crystal	symmetry	system	functional	remark	result	expt.
triclinic AgCN4H4	P-1, No. 2	Hg_Ag, substituted fraction x = 1/4	HSE06+D3(BJ)	-	calculated widest gap near the Fermi level 2.440 eV; calculated gap between filled and empty levels 0.000 eV	-
rhombohedral MoBiF6	R-3, No. 148	Bi_Mo^×, simulation box of 32 atoms	RS-DDH	-	calculated widest gap near the Fermi level 4.727 eV; calculated gap between filled and empty levels 4.727 eV; net spin moment of the cell 9 μB; largest spin moment on one atom 2.006 μB	-
rhombohedral MgCdHg3S5	R3m, No. 160	Se_S (next to 1 Cd and 3 Hg), substituted fraction x = 1/20	DD-PBE0	-	calculated widest gap near the Fermi level 0.925 eV; calculated gap between filled and empty levels 0.925 eV	-
orthorhombic indium orthovanadate (InVO4)	Cmcm, No. 63	-	DD-r2SCANH	-	calculated widest gap near the Fermi level 6.039 eV; calculated gap between filled and empty levels 6.039 eV	-
rhombohedral HgZn2S3	R3, No. 146	Te_S (site 2 of 4), substituted fraction x = 1/24	hybrid DFT (HSE06)	-	calculated widest gap near the Fermi level 1.946 eV; calculated gap between filled and empty levels 1.946 eV	-
low-pressure magnesium boronitride	-	Se_B, substituted fraction x = 1/8	r2SCAN+rVV10	-	calculated widest gap near the Fermi level 0.920 eV; calculated gap between filled and empty levels 0.616 eV	-
hexagonal WMoSSe3	P-6m2, No. 187	-	r2SCAN+D3(BJ)	-	calculated widest gap near the Fermi level 0.661 eV; calculated gap between filled and empty levels 0.661 eV	-
cubic Co3Si7	Im-3m, No. 229	Ge_Si (4-fold site), x_Ge = 3.57%	B3LYP+SOC	doubtful: differences from other cells or methods may come from unequal k-meshes, smearings or other settings	calculated widest gap near the Fermi level 0.837 eV; calculated gap between filled and empty levels 0.837 eV	-
InSeS	P21/c	-	hybrid DFT (HSE06)	-	calculated widest gap near the Fermi level 2.140 eV; calculated gap between filled and empty levels 2.140 eV	-
cubic Tl3TaS4	I-43m, No. 217	Nb_Ta, substituted fraction x = 1/4	hybrid DFT (HSE06)	-	calculated widest gap near the Fermi level 3.263 eV; calculated gap between filled and empty levels 3.263 eV	undoped Tl3TaS4 (I-43m): band gap = 2.7 eV (optical absorption edge)
orthorhombic K3InP2	Ibam, No. 72	-	hybrid DFT (HSE06)	-	calculated widest gap near the Fermi level 1.500 eV; calculated gap between filled and empty levels 1.500 eV	-
monoclinic GeSi5	Cc, No. 9	-	vdW-DF2	-	calculated widest gap near the Fermi level 0.844 eV; calculated gap between filled and empty levels 0.844 eV	-
orthorhombic Pd2S3	Pmmn, No. 59	-	r2SCAN+rVV10+SOC	-	calculated widest gap near the Fermi level 0.235 eV; calculated gap between filled and empty levels 0.235 eV	-
cubic silver tetracyanoborate (AgBC4N4)	P-43m, No. 215	Pt_Ag, substituted fraction x = 1/4	HSEsol	doubtful	calculated widest gap near the Fermi level 2.834 eV	-
triclinic Y3MnAlPS6	P1, No. 1	intermediate defect pair	evGW0@r2SCAN	not the ground state	calculated widest gap near the Fermi level 1.033 eV; calculated gap between filled and empty levels 1.033 eV	-
trigonal GaAl4BN6	P3, No. 143	v_B^×, simulation box of 72 atoms	DFT (r2SCAN)	-	calculated widest gap near the Fermi level 2.850 eV; calculated gap between filled and empty levels 0.927 eV	-